Computed values

| formula | space group | case | theory | remark | result | expt. |
|---|---|---|---|---|---|---|
| InSb5Se4Te5 | - | atomically thin sheet | optB88-vdW | doubtful | IP 5.20 eV | - |
| Ti8C4NO3 | #166 | neutral point defect N_C (site 2 of 2), cell size N_atoms = 32 | HSE06 | - | electronic DOS in a window of about ±0.4 eV centered on the Fermi energy 0.295 states/eV per atom | - |
| zinc-blende HgTe | - | point defect Sb_Hg, x_Sb = 25% | HSE06 | - | calculated maximum bandgap in the neighbourhood of the Fermi energy 0.411 eV; calculated gap between the highest occupied and lowest unoccupied levels 0.000 eV | undoped HgTe (F-43m): band gap = 0 eV (a semimetal, at an unstated temperature) |
| VBa2O4 | #139 | - | r2SCAN | - | magnetic moment 0.14 μ_B/atom | - |
| Bi3Se3O | #176 | (0001) surface, film thickness 15.1 Å | PBEsol | - | surface formation energy 0.24 J m⁻² | - |
| Ga3Nb3Ti7Sb3 | #189 | neutral point defect V_Sb, relative to the pure elements, supercell of 32 atoms | OFR2 | doubtful: it includes the strain energy of another functional's geometry | formation energy E_f 3.63 eV | - |
| HfP2O6F2 | P-3m1 | - | LDA | - | average electron effective mass 0.92 m0 | - |
| Cs2SiF2Br2Cl2 | #69 | - | r2SCAN | - | ΔH_f -2.22 eV/atom | - |
| ZnPd14As | #38 | neutral point defect Zn_Pd (site 1 of 7), cell size N_atoms = 32 | r²SCAN+D3(BJ) | - | electronic DOS in a window of about ±0.4 eV centered on the Fermi energy 0.936 states/eV per atom | - |
| Cu2TeBr6 | #148 | atomically thin sheet, N = 2 layers | rVV10 | - | cleavage energy E_cl 0.31 J m⁻² | - |
| RhTeCl | #12 | atomically thin sheet, N = 3 layers | optB88-vdW | - | E_vac − E_CBM 4.51 eV | - |
| Al2Pd | #225 | point defect Pt_Pd, x_Pt = 25% | PBEsol | doubtful | electronic DOS in a window of about ±0.4 eV centered on the Fermi energy 0.339 states/eV per atom | - |
| B6P5Sb | #8 | - | HSE06 | - | calculated maximum bandgap in the neighbourhood of the Fermi energy 1.165 eV; calculated gap between the highest occupied and lowest unoccupied levels 1.165 eV | - |
| Mo4Ta | #139 | point defect Nb_Mo (8-fold site), 1 out of 20 | r2SCAN | - | substitution energy E_sub -0.30 eV | - |
| Cu3Fr3As2 | #166 | neutral point defect V_As, cell size N_atoms = 32 | r²SCAN+rVV10 | - | net spin magnetic moment per cell 1 μB; largest single-site spin moment (m_max) 0.052 μB | - |
| Sr2FeO3Cl | P4/nmm | N substituting for O (next to 1 Fe), 8.33% N | PBEsol | - | electronic DOS in a window of about ±0.4 eV centered on the Fermi energy 0.373 states/eV per atom; spin polarization near E_F -66.14 %; net spin magnetic moment per cell 16.01 μB; largest single-site spin moment (m_max) 3.546 μB | - |
| FeAl | Pm-3m | - | PBEsol | - | electronic DOS in a window of about ±0.4 eV centered on the Fermi energy 1.161 states/eV per atom; spin polarization near E_F -58.73 %; largest single-site spin moment (m_max) 0.725 μB | ordered moment = 0 μB (for Fe) |
| Bi4Sb2SeTe8 | Cm | sheet, 1 layer | sX-LDA | doubtful | IP 5.75 eV | - |
| 1T-HfSe2 | #164 | point defect Ru_Hf, x_Ru = 25% | HSE06 | - | calculated maximum bandgap in the neighbourhood of the Fermi energy 0.298 eV; net spin magnetic moment per cell 2 μB; largest single-site spin moment (m_max) 1.271 μB | undoped HfSe2 (P-3m1): band gap = 1.0 eV (295 K, scanning tunnelling spectroscopy) |
| ZrHf2Mg | #99 | (110) surface, film thickness 8.8 Å | PBEsol | - | electronic DOS in a window of about ±0.2 eV centered on the Fermi energy 1.041 states/eV per atom | - |
| Cd4ZnS4Te | Imm2 | neutral Cd interstitial, 30-atom cell, from the pure elements | r²SCAN+rVV10 | - | formation energy E_f 2.59 eV | - |
| BiCa2F | #14 | (001) surface, film thickness 13.8 Å | HISS | - | E_vac − E_CBM 2.04 eV | - |
| Sn2Ta | #151 | point defect Al_Sn, 1 out of 18 | r2SCAN | - | electronic DOS in a window of about ±0.4 eV centered on the Fermi energy 0.398 states/eV per atom | - |
| ZnSr2Ba | #99 | - | PBEsol | - | electronic DOS in a window of about ±0.4 eV centered on the Fermi energy 1.050 states/eV per atom | - |
| CoIrNb | #194 | (10-10) surface, film thickness 10.9 Å | PBEsol | - | E_vac − E_F 3.78 eV | - |
| GaZnPdSr | #160 | point defect La_Sr, 1 out of 8 | PBEsol | - | electronic DOS in a window of about ±0.4 eV centered on the Fermi energy 0.480 states/eV per atom | - |
| MgCaP2Se6 | #146 | - | MGGAC | - | direction-averaged hole mass m_h (harmonic mean) 1.406 m0 | - |
| ordered Ta0.5Nb0.5Mo | #35 | (010) surface, film thickness 9.2 Å | r²SCAN+SOC | - | electronic DOS in a window of about ±0.2 eV centered on the Fermi energy 0.826 states/eV per atom | - |
| CuPt4Ca2Ge3 | #115 | neutral point defect V_Pt (site 3 of 3), relative to the pure elements, supercell of 30 atoms | optB88-vdW | doubtful: it includes the strain energy of another functional's geometry | formation energy E_f 0.96 eV | - |
| CdSbO2Cl | P21/m | (010) surface, 8.0 Å film | PBEsol | - | surface formation energy 0.46 J m⁻² | - |
| In5P3S3 | #6 | point defect Sb_P (site 2 of 2), 1 out of 9 | r2SCAN | - | calculated maximum bandgap in the neighbourhood of the Fermi energy 1.101 eV; calculated gap between the highest occupied and lowest unoccupied levels 1.101 eV | - |
| HfTi2C | Cmmm | (100) surface, 6.9 Å film | LDA | doubtful: it includes the strain energy of another functional's geometry | surface formation energy 2.14 J m⁻² | - |